- NiClBr, sheet, two layers, parallel, Cl over Ni: MACE-MPA-0+D3(BJ) (machine-learned potential) binding energy of the two layers 0.224 J/m²
- orthorhombic Ge2SeS (space group Pmc21): rev-vdW-DF2 calculated band gap 0.91 eV [experimental value: Ge2SeS (alloy, Pnma): band gap 1.28 eV (optical absorption)]
- orthorhombic Ag2CuIn (space group Pmm2): MACE-MPA-0 (machine-learned potential) shear modulus (Hill average) 20.94 GPa, Young's modulus (Hill average) 57.65 GPa, Poisson's ratio (Hill average) 0.377, longitudinal speed of sound in a polycrystal 3.386 km/s, transverse speed of sound in a polycrystal 1.506 km/s, elastic Debye temperature 194.0 K
- In2SeS, ultrathin sheet: PBE+D2 (remark: doubtful) electron affinity 4.55 eV
- orthorhombic Al3Ga3P2As4 (space group Pmn21), 2 + 2 superlattice: GFN1-xTB (tight binding) shear modulus (Hill average) 30.62 GPa, Young's modulus (Hill average) 79.27 GPa
- NbSeTe, sheet, two layers, parallel, Se over a hollow: DFT (LDA) (remark: doubtful) work function 5.33 eV
- monoclinic HfNbO4 (space group P21): DFT-PBE mean distance from Nb to its 7 nearest neighbours 2.127 Å
- monoclinic TiPtSiGe (space group P21), 2 + 2 superlattice: PET-OMAD-S (machine-learned potential) shear modulus (Hill average) 46.61 GPa, Young's modulus (Hill average) 126.3 GPa, Poisson's ratio (Hill average) 0.355, longitudinal speed of sound in a polycrystal 4.775 km/s, transverse speed of sound in a polycrystal 2.263 km/s, elastic Debye temperature 302.9 K
- Fe3Ni (space group P4/mmm): DFT-PBEsol volume 11.1 Å³/atom
- WO2, ultrathin sheet: DFT (r2SCAN) (remark: doubtful: it includes the strain energy of another functional's geometry) formation energy -2.05 eV/atom
- Ti2PdPtGeSi (space group P-4m2), 2 + 2 superlattice: r2SCAN0 calculated band gap 2.05 eV
- In2IBr (space group C2/m), 2 + 2 superlattice: DFT (r2SCAN) electron effective mass 0.27 m_e
- HfSTe, ultrathin sheet: PBE+D3(BJ) (remark: doubtful: the gap is so narrow that the bands may be crossed or inverted) calculated smallest direct gap 0.611 eV
- WN (space group P63/mmc): DFT-PBE volume 10.3 Å³/atom [experimental value: WN (P-6m2): volume 10.23 Å³/atom (diffraction)]
- Ga2TeSe, ultrathin sheet, two layers, parallel, Te over Se: hybrid DFT (HSE06) (remark: doubtful) ionization potential 5.90 eV
- triclinic ZrTiCl8 (space group P-1), 2 + 2 superlattice: PBE+D3(BJ) formation energy -1.81 eV/atom